DFT results

With hybrid DFT (HSE06), we obtain for Ag2Ga2GeO6 (C2/m) (P = 3 GPa) a volume of 12.4 Å³ per atom.
Calculations on Sr2Au3Si (R-3m) with optB88-vdW yield a volume of 22.5 Å³ per atom.
Calculations on Cu2Al2S3Te (C2) with PET-MAD-S 1.6 (machine-learned potential) yield a volume of 20.3 Å³ per atom.
Calculations on MnAl (P4/mmm) with HISS (remark: doubtful) yield a volume of 15.2 Å³ per atom.
With DFT (PBEsol), we obtain for Li2CdBr4 (P-42m) a volume of 28.3 Å³ per atom.
Calculations on MgGe2Zn2O5 (R3m) with DFT (PBEsol) yield a volume of 13.4 Å³ per atom.
With WC, we obtain for NaLuP2O6 (R3) a volume of 13.4 Å³ per atom.
With DFT (r2SCAN), we obtain for Ti5Mo3 (Cmmm) a volume of 16.2 Å³ per atom.
With DFT (LDA), we obtain for PdTe5 (Cmmm) (P = 1.5 GPa) a volume of 27.6 Å³ per atom.
With PET-MAD-S 1.6 (machine-learned potential), we obtain for CaSn4S5 (Immm) a volume of 24.6 Å³ per atom.
Calculations on VMo4 (R-3m) with DFT (r2SCAN) yield a volume of 15.1 Å³ per atom.
Calculations on RbZn2BO3Br2 (R32) with DFT (r2SCAN) yield a volume of 23.5 Å³ per atom.
Calculations on Ir3Ga (I4/mcm) with DFT (PBEsol) yield a volume of 14.1 Å³ per atom.
Calculations on IrPd2NiGe2 (P-4m2) with DFT (r2SCAN) yield a volume of 14.5 Å³ per atom.
Calculations on ScZr2NbO8 (I-4) with DFT (PBEsol) yield a volume of 10.9 Å³ per atom.
In the lab, Nb3In (Pm-3n) shows a volume of 18.64 Å³/atom (diffraction). Calculations on Nb3In (P4/mmm) with optB88-vdW yield a volume of 19.1 Å³ per atom.
Calculations on BaCu2Ni (R3m) with DFT (LDA) yield a volume of 18.9 Å³ per atom.
Calculations on CaCe2ZrO6 (R-3) with DFT (PBEsol) yield a volume of 14.6 Å³ per atom.
Measurements on CuCoO2 (R-3m) find a volume of 10.05 Å³/atom (diffraction). With SG4, we obtain for delafossite CuCoO2 a volume of 9.7 Å³ per atom.
Calculations on K2NaInF6 (I4/m) with SevenNet-l3i5 (machine-learned potential) yield a volume of 16.4 Å³ per atom.
Calculations on HfCoGe2 (P4/nmm) (biaxially strained by +4.5% in the (110) plane) with PET-OMat-S (machine-learned potential) yield a volume of 17.0 Å³ per atom.
Calculations on CuAu-ordered GaAlN2 (P-4m2) (at 3 GPa) with PET-OMat-S (machine-learned potential) yield a volume of 11.0 Å³ per atom.
Calculations on TaTiSi2 (Amm2) with hybrid DFT (HSE06) yield a volume of 14.8 Å³ per atom.
With DFT (r2SCAN), we obtain for Ti3In (P4/mmm) a volume of 18.3 Å³ per atom.
With DFT (LDA), we obtain for Ga2SeSTe (Cc) a volume of 25.8 Å³ per atom.
With hybrid DFT (HSE06), we obtain for ordered PbGe0.25Sn0.75 (Amm2) a volume of 36.7 Å³ per atom.
With GFN1-xTB (tight binding), we obtain for GeBi4Te7 (P-3m1) a volume of 28.9 Å³ per atom.
Calculations on Zr2GaN (C2/m) with DFT (r2SCAN) yield a volume of 16.1 Å³ per atom.
With DFT (r2SCAN), we obtain for LaPt2Ge2 (I4/mmm) a volume of 19.7 Å³ per atom.
With DFT (PBEsol), we obtain for InCdF3 (Pm-3m) a volume of 17.0 Å³ per atom.
With hybrid DFT (HSE06), we obtain for Sr2Au2AsPO8 (Amm2) a volume of 14.8 Å³ per atom.
Experiment gives unstrained ScB2 (P6/mmm) a volume of 10.08 Å³/atom (diffraction). With DFT (LDA), we obtain for AlB2-type ScB2 (P6/mmm) (-1.5% uniaxial deformation along [0001]) a volume of 9.5 Å³ per atom.